First-principles data

Within MS-PBEl, NbRh2Al3 (space group P4/mmm, No. 123) (remark: doubtful: it includes the strain energy of another functional's geometry) is found to have a formation energy of -0.89 eV/atom.

Within hybrid DFT (HSE06), Zr5FePt2 (space group Pbam, No. 55) (remark: doubtful: it includes the strain energy of another functional's geometry) is found to have a formation energy of -0.53 eV/atom.

Sc6Te3SeS2 (space group C2/m) was studied in r²SCAN+SOC (remark: doubtful: it includes the strain energy of another functional's geometry), where its formation energy equals -1.68 eV/atom.

Tl2TaCl6 (space group P-3m1, No. 164) was studied in DFT (PBEsol), where its formation energy equals -1.18 eV/atom.

Within SevenNet-l3i5 (machine-learned potential), HfIn2 (space group I41/amd, No. 141) is found to have a formation energy of -0.12 eV/atom.

Within PET-MAD-S 1.6 (machine-learned potential), Ti2ZnAl3 (space group Cmmm, No. 65) is found to have a formation energy of -0.44 eV/atom.

Within DFT (LDA), Zr2Ni7 (space group C2/m, No. 12) (remark: doubtful: it includes the strain energy of another functional's geometry) is found to have a formation energy of -0.46 eV/atom. Measurements on it find a formation enthalpy of -365.4 kJ/mol (298 K, direct synthesis calorimetry).

Within MS-B86bl, Ti12Zn2AlGa (space group Fm-3) (remark: doubtful: it includes the strain energy of another functional's geometry) is found to have a formation energy of -0.20 eV/atom.

Within DFT (LDA), BaRh2In5 (space group Immm) (remark: doubtful: it includes the strain energy of another functional's geometry) is found to have a formation energy of -0.43 eV/atom.

Within DFT (r2SCAN), ordered Ca5N2Se1.5S0.5 (space group P1, No. 1) is found to have a formation energy of -1.51 eV/atom.

BaNCOI (space group Pnma, No. 62) was studied in MACE-MPA-0 (machine-learned potential), where its formation energy equals -1.50 eV/atom.

Sr6S5Se (space group C2/m) was studied in DFT (PBEsol), where its formation energy equals -2.18 eV/atom.